[GFN1-xTB (tight binding)] SSe3W2 (space group P-6m2), P-6m2 chemical order, 20% hetero-pairs: V/N = 18.3 Å³/atom
[GGA-PBEsol] GeO4Zr (space group Cmmm): V/N = 11.1 Å³/atom; vs experiment: GeO4Zr (I41/a): volume 10.41 Å³/atom (diffraction)
[PBE+D3(BJ)] ClKO3 phase II: V/N = 16.5 Å³/atom; vs experiment: ClKO3 (P21/m): volume 17.05 Å³/atom (diffraction)
[GGA-PBEsol] HfN5Ta2Zr2 (space group R-3m): V/N = 11.1 Å³/atom
[MACE-MPA-0 (machine-learned potential)] La2NiO6Zn (space group R-3), -1.5% strain applied along the [0001] axis: V/N = 11.9 Å³/atom
[GGA-PBEsol] LiO6TaTe (space group Imma): V/N = 14.9 Å³/atom
[SevenNet-0 (machine-learned potential)] RuNi6Al (space group P4/mmm), +0.8% uniaxial strain along [110]: V/N = 11.4 Å³/atom
[LDA] CuGaO2 (space group R3m): V/N = 11.5 Å³/atom; vs experiment: CuGaO2 (R-3m): volume 11.32 Å³/atom (diffraction)
[SevenNet-l3i5 (machine-learned potential)] O5SnW (space group Cc), under 2 GPa: V/N = 12.3 Å³/atom
[rev-vdW-DF2] AuCl6LiTa (space group R3), -1% strain applied along the [1-100] axis: V/N = 23.0 Å³/atom
[GGA-PBE] fcc Mo: V/N = 16.0 Å³/atom; vs experiment: Mo (Im-3m): volume 15.57 Å³/atom (diffraction)
[PET-OMAD-S+D3(BJ) (machine-learned potential)] chalcopyrite BeSnAs2 (space group I-42d), +1% uniaxial strain along [110]: V/N = 21.3 Å³/atom
[r²SCAN] Al12NbTaW2 (space group Pmmm): V/N = 15.3 Å³/atom
[GGA-PBE] Ag3Bi2In3N2 (space group P4mm): V/N = 22.3 Å³/atom
[rigid-ion Morse (force field)] Cu2O (space group Pn-3m), +1.5% biaxial strain in the (001) plane: V/N = 12.9 Å³/atom; vs experiment: unstrained Cu2O (Pn-3m): volume 12.97 Å³/atom (diffraction)
[PET-OMat-S (machine-learned potential)] Nb2TaW3 (space group P2/m): V/N = 17.1 Å³/atom
[GGA-PBEsol] LaLiO6Ti2 (space group I-42m): V/N = 11.1 Å³/atom
[GGA-PBE] GaInSe6Y2 (space group P-3m1): V/N = 29.8 Å³/atom
[SevenNet-0 (machine-learned potential)] CN2Ti2Zr (space group I4/mmm): V/N = 10.9 Å³/atom
[GGA-PBE] Cl6Cs4Zn (space group Im-3m), under 4.5 GPa: V/N = 34.2 Å³/atom
[PET-OMat-S (machine-learned potential)] GeZr (space group Fm-3m): V/N = 20.6 Å³/atom
[LDA] YZn3PAs2 (space group P-6m2): V/N = 24.5 Å³/atom
[PET-OMAD-S (machine-learned potential)] bcc Sb: V/N = 25.9 Å³/atom; vs experiment: Sb (R-3m): volume 30.20 Å³/atom (diffraction)
[PET-OMat-S+D3(BJ) (machine-learned potential)] K2Ag2SeTe (space group P4mm), +1.6% uniaxial strain along [001]: V/N = 27.3 Å³/atom
[Vashishta (force field)] moganite (O2Si) (space group C2/c), +2% strain applied along the [001] axis: V/N = 13.0 Å³/atom; vs experiment: unstrained O2Si (C2/c): volume 12.67 Å³/atom (298 K, diffraction)
[MACE-MPA-0 (machine-learned potential)] rammelsbergite (NiAs2) (space group Pnnm), +0.8% biaxial strain in the (001) plane: V/N = 16.7 Å³/atom; vs experiment: unstrained NiAs2 (Pnnm): volume 16.29 Å³/atom (diffraction)
[GGA-PBEsol] Bi-V: V/N = 30.0 Å³/atom; vs experiment: Bi (R-3m): volume 35.07 Å³/atom (78 K, diffraction)
[LDA] O5Ta2 (space group I4/mmm): V/N = 18.2 Å³/atom; vs experiment: O5Ta2 (Pmmm): volume 12.73 Å³/atom (diffraction)
[revPBE] HfN (space group P63/mmc), +3.6% strain applied along the [0001] axis: V/N = 12.2 Å³/atom; vs experiment: unstrained HfN (Fm-3m): volume 11.53 Å³/atom (diffraction)
[PET-OMat-S (machine-learned potential)] CdMgO4Zn2 (space group Cm), -1.5% strain applied along the [010] axis: V/N = 13.4 Å³/atom
[GGA-PBEsol] B2 AuY: V/N = 22.0 Å³/atom; vs experiment: volume 22.54 Å³/atom (diffraction)
[GFN1-xTB (tight binding)] MoSe8W3 (space group P-6m2), biaxial ε∥ = -3%, (0001) plane: V/N = 18.1 Å³/atom